Formula, Symmetry, Case, Functional, Result, measured
monoclinic ZrO2, -, -, HSE06@PBE, calculated minimum vertical band gap 5.638 eV, "smallest direct gap 5.3 eV (monoclinic, electron energy loss spectroscopy)"
ordered Ge0.5Si0.5O2, "P321, No. 150", under 9 GPa pressure, HSE06@PBE, calculated band gap 6.24 eV, -